With PET-OMat-S (machine-learned potential), we obtain for RuPdGe2 (Pmn2_1) (-0.75% (100) biaxial strain) an atomic volume of 15.6 A^3/atom. Calculations on Fe2Co2PdNi3 (Pmm2) (+4.5% shear strain between [100] and [010]) with EAM (force field) yield an elastic strain energy of 7.055 meV per atom and a shear stress of 4.289 GPa. Calculations on FeTaO2Se2 (P2/m) (+1.5% [001] uniaxial strain, lateral dimensions fixed) with AM05 yield a magnetic moment per atom of 0.00 μB/atom. Calculations on MgZnSiO4 (C2/m) with PBE yield a harmonic mean of the directional hole effective masses of 3.150 m_e. Calculations on HgZn3Se2Te2 (Pmm2) (+1.5% [100] uniaxial strain, lateral dimensions fixed) with PBEsol (remark: doubtful: the gap is so narrow that the bands may be inverted) yield a harmonic mean of the directional hole effective masses of 0.087 m_e. With GFN1-xTB (tight binding), we obtain for In4P3As (Amm2) a compression modulus of 64 GPa. Calculations on chalcopyrite MgSiN2 (I-42d) (+2% uniaxial strain along [110]) with HSE06@PBE yield a computed band gap of 4.84 eV. Experimentally, unstrained MgSiN2 (wurtzite-type superstructure, orthorhombic, Pna21) has a band gap of 5.6 eV (powder, X-ray absorption and emission spectroscopy). Calculations on Mg2ZnO3 (Immm) with PBE yield a formation energy of -2.26 eV per atom. Calculations on Mn2Co4GaGe (R-3m) with PBE yield a computed band gap of 0.00 eV. Calculations on MoRu11 (R32) (+1% uniaxial strain along [1-100]) with vdW-DF yield a density of states within about 0.4 eV of the Fermi energy of 0.926 states/eV per atom. With PBEsol, we obtain for Mn2RuPt (P4/mmm) (under 2 GPa pressure) a density of states within about 0.2 eV of the Fermi energy of 0.781 states/eV per atom, a near-E_F spin polarization of 39.31 % and a largest local spin magnetic moment μ_spin of 3.309 μ_B. Calculations on FePtNi6 (Cmcm) with PBEsol yield a maximum distance from Fe to its first-shell neighbors of 2.515 angstrom. With PET-OMat-S (machine-learned potential), we obtain for HfC (P-6m2) a formation energy of -0.22 eV per atom. As measured, HfC (Fm-3m) has a formation enthalpy of -209.6 kJ/mol. With PBEsol, we obtain for Mo9PtNiCu (P4mm) (+1.6% biaxial strain in the (001) plane) a strain along the (001) plane normal of -2.458 %. With PBEsol, we obtain for Ni2PAsS2 (P2_1) a density of states within about 0.4 eV of the Fermi energy of 0.510 states/eV per atom. With PET-OMAD-S (machine-learned potential), we obtain for SnSi3CGe3 (Pmm2) (-1.2% (001) biaxial strain) an elastic strain energy of 2.452 meV per atom and a mean biaxial stress (tension positive) of -1.724 GPa. With PET-OMAD-S (machine-learned potential), we obtain for CdAs (Fm-3m) a formation energy of 0.14 eV per atom. Calculations on Mo4S5Se3 (P3m1) (-2.4% biaxial strain in the (0001) plane) with optB88-vdW yield an electron band mass of 0.64 m_e. With r2SCAN, we obtain for Sr3Hg3As2P (P-6) (remark: doubtful: it includes the strain energy of another functional's geometry) a formation energy of -0.75 eV per atom. Calculations on α-LiAlO2 (under 12 GPa pressure) with r2SCAN+D3(BJ) yield an electron band mass of 0.57 m_e. With HSE06@PBE, we obtain for a sheet of Mo2SeS3 (+1.6% uniaxial strain along a shortest lattice vector, other dimensions held) an E_vac − E_VBM of 5.86 eV. With PBEsol, we obtain for a freestanding sheet of Sb2Se2Te an a-axis length of 4.080 angstrom, a nearest-neighbor distance averaged over all atoms of 2.893 angstrom and a vertical distance between the top and bottom atoms of 6.924 angstrom. With PW91, we obtain for CdZnS2 (P3m1) (ε_[11-20] = +3%, uniaxial) a computed direct gap E_g,dir of 1.357 eV. With PBE, we obtain for KNaPdF4 (Fmm2) (keeping the KNaNiF4 lattice) a nearest-neighbor distance averaged over all atoms of 2.136 angstrom and a ⟨d_NN⟩ (Pd site, 6-fold coordination) of 2.069 angstrom. Calculations on Cd4Te3Se (P-43m) (+1.5% (111) biaxial strain) with HSE06@PBE yield a computed direct gap E_g,dir of 1.268 eV. With PBE+D3(BJ), we obtain for Sb4STe5 (Pm) an atomic volume of 30.3 A^3/atom. Calculations on LiCo2O3 (C2/c) with PBE yield a largest local spin magnetic moment μ_spin of 2.559 μ_B. Calculations on double perovskite Ba2YTaO6 (Fm-3m) (ε_[110] = +1%, uniaxial) with PBE yield an elastic strain energy of 0.798 meV per atom and a tension-positive uniaxial stress of 1.828 GPa. With PBE0, we obtain for ReO3-type ScF3 a computed band gap of 9.42 eV. Calculations on Ir2PtNiSi4 (Pm) (+2.4% uniaxial strain along [100], other dimensions held) with PET-OMat-S (machine-learned potential) yield an elastic strain energy of 8.357 meV per atom and a tension-positive uniaxial stress of 7.664 GPa. With PET-OMat-S (machine-learned potential), we obtain for rhombohedral BiFeO3 (R3c) (-1% (10-10) biaxial strain) (remark: not the ground state) an elastic strain energy of 1.343 meV per atom and a mean biaxial stress (tension positive) of -1.675 GPa. With rev-vdW-DF2, we obtain for Ga2SbI (P-6m2) an atomic volume of 34.0 A^3/atom.